First-principles data

Formula  Symmetry  System  Functional  Remark  Result  measured
BaHf2Sn4  I4/mmm  -  DFT-r2SCAN  -  density 8.86 g/cm³; cohesive energy 4.25 eV/atom; states at Fermi level 0.698 per eV per atom  -
Mg3HgTe4  I-42m  -  DFT-HSE06  -  computed band gap 2.30 eV  -
Re2RhB  Cmcm  -  DFT-r2SCAN  -  computed band gap 0.00 eV  -
Ac2O2(O2)  C2/m  -  DFT-HSE06  -  computed band gap 5.02 eV  -
SrPb2O  I4/mmm  -  r²SCAN+rVV10  -  volume 24.0 Å³/atom  -
3R-molybdenum ditelluride  R3m  -  r²SCAN+rVV10  -  shear modulus 27 GPa; Young's modulus 66 GPa  -
Na2V3O7  P-31c  -  r²SCAN+U  -  formation energy -2.42 eV/atom  -
WMoO6  P-1  -  r²SCAN+U  -  bulk modulus 44 GPa  -
AgAuSiSe3  P21/c  -  perturbation theory (r²SCAN)  -  electronic permittivity, as AMSET was given it 6.8  -
PdCu3  I4/mmm  -  DFT-r2SCAN  -  volume 12.4 Å³/atom  PdCu3 (P4/mmm): volume = 12.50 Å³/atom (diffraction)
BeSiP2  P-4m2  -  DFT-r2SCAN  without LO-TO splitting  highest zone-center phonon frequency 610 cm-1  -
Ti4NbN4  I4/m  -  DFT-r2SCAN  -  volume 10.7 Å³/atom  -
BSb  F-43m  -  an independent-particle absorption spectrum (r²SCAN, shifted to HSE06's gap)  -  long-wave birefringence by independent particles 0.000; spread of the onset of absorption between polarisations 0.00 eV; long-wave refractive index by independent particles 3.09; electronic permittivity by independent particles 9.54; computed height of the onset of absorption above the band gap 2.57 eV  -
Ba2CaSb2  Pnma  temperature: 300  Boltzmann equation in PET-MAD, on a structure that the potential relaxed and DFT didn't  -  mean lattice thermal conductivity at 300 K by the Boltzmann equation in a learned potential 0.46 W/(m K); lattice thermal conductivity in its best direction at 300 K by the Boltzmann equation in a learned potential 0.57 W/(m K); lattice thermal conductivity in its worst direction at 300 K by the Boltzmann equation in a learned potential 0.36 W/(m K); ratio of the best direction's lattice thermal conductivity to the worst's at 300 K by the Boltzmann equation in a learned potential 1.59; mean lattice thermal conductivity with one isotope of each element at 300 K by the Boltzmann equation in a learned potential 0.47 W/(m K); mean width of the phonons, as a share of their frequency, at 300 K by the Boltzmann equation in a learned potential 5.20 %  -
Ba2LaAs2Br  P-3m1  (0001) surface  DFT-r2SCAN  -  surface energy 0.37 J/m2  -
LiLa2Mg16  R3m  -  anisotropic Eliashberg theory in r²SCAN  -  superconducting temperature by anisotropic Eliashberg theory in r2SCAN 0.0 K  -